Computed values

Within r²SCAN+U, ferric fluoride [P6₃/mmc] is found to have a largest local moment of 4.05 μB, a saturation magnetisation μ_0M_s of 0.00 T and a magnetic energy difference ΔE = E_other − EFM (lowest-energy other order) of -85 meV per magnetic atom. In experiments on FeF3 (Fd-3m), the ordered moment is 3.32 μB (for Fe, by neutron scattering). In experiments on FeF3 (R-3c), the saturation magnetisation is 0.004 T (300 K, weak net moment of antiferromagnet). Within r²SCAN+rVV10, CuPtMo2S6 [C2/m] (remark: the magnetic order is undecided) is found to have a largest local moment of 0.34 μB, a saturation magnetisation μ_0M_s of 0.00 T, a magnitude of the spin polarization at the Fermi level of 0.00 % and a magnetic energy difference ΔE = E_other − EFM (lowest-energy other order) of -3 meV per magnetic atom.